formula	space group	case	theory	remark	result	measured
monoclinic Ta₄WTi₂C₇	No. 8	-	LAK	doubtful: it includes the strain energy of another functional's geometry	formation energy -0.66 eV per atom	-
TiRu	R-3m	-	DFT (PBEsol)	-	density of states within about 0.2 eV of the Fermi level 0.795 states/eV per atom; mean Fermi velocity 5.250 10⁵ m/s	-
hexagonal ordered Sn₀.₅Si₀.₅C	No. 186	-	r2SCAN meta-GGA	-	volume 13.2 Å³ per atom	-
rutile GeO₂	No. 136	under biaxial strain of +2% in the (001) plane	DFT (PBEsol)	-	energy relative to the unstrained cell 7.924 meV/atom; mean in-plane stress, positive in tension 6.712 GPa	-
monoclinic ordered Zr₀.₅Ti₀.₅Cu	No. 8	-	DFT-LDA	-	net magnetic moment 0.00 μB per atom	-
trigonal Ag₂CuSn	No. 156	-	WC	-	mean Fermi velocity 9.663 10⁵ m/s	-
Mo2ReS6	Cm	-1.5% biaxial strain in the (001) plane	PBE+D3(BJ)	-	volume 16.7 Å³ per atom	-
MoReC2Te2	P2/m	-	SevenNet-l3i5 (machine-learned potential)	doubtful: it relaxed to a cell whose proportions differ from the given one's by over 8%	bulk modulus 156 GPa	-
rhombohedral Al₅Sb₃Bi₂	No. 160	-	PET-OMat-S (machine-learned potential)	without LO-TO splitting	highest zone-center phonon frequency 309 cm⁻¹	-
orthorhombic WHf₃Te₈	No. 44	-	rev-vdW-DF2	-	volume 28.8 Å³ per atom	-
orthorhombic GaB₅N₄P₂	No. 38	3 GPa	HSE06@PBE	-	computed band gap 1.16 eV	-
cubic PbHfO₃	No. 221	at the lattice parameters of PbTiO₃	HSE06 hybrid DFT	-	computed band gap 3.51 eV	unstrained PbHfO3 (perovskite, Pbam): band gap 3.4 eV (optical measurement)
trigonal ordered In₀.₇₅Ga₀.₂₅Se₀.₇₅S₀.₂₅	No. 156	-	r²SCAN+rVV10	-	volume 27.4 Å³ per atom	-
hexagonal ReSeO₆	No. 191	-	DFT-LDA	-	density 5.365 g/cm³; mean distance to the nearest neighbour 1.858 Å; lattice constant a 7.184 Å; lattice constant c 7.503 Å; mean distance from the Re site to its 6 nearest neighbours 1.848 Å	-
InAlSb2	R3m	-	HSE06@PBE	doubtful: differences from other cells or methods may come from unequal k-meshes, smearings or other settings	computed band gap 1.09 eV	-
cubic LaAlO₃	No. 221	under biaxial strain of +1% in the (001) plane	HSE06@PBE	-	computed smallest direct gap 5.168 eV	unstrained LaAlO3 (perovskite, R-3c): band gap 5.6 eV